Simulation summary

DFT-r2SCAN predicts that Cu3AsS4 (I-42m) has a V/N of 18.1 Å^3/atom. In the lab, Cu3AsS4 (Pmn21) shows a volume of 18.46 Å³/atom (diffraction).
HSE12s gives Ca2PdNiZn (Imm2) (biaxially strained by +3% in the (001) plane) a V/N of 21.4 Å^3/atom.
DFT-r2SCAN gives TaGaSeCl4 (C2) a V/N of 28.3 Å^3/atom.
PET-OMAD-S (machine-learned potential) predicts that In2Ga2PSb3 (P3m1) has a V/N of 29.3 Å^3/atom.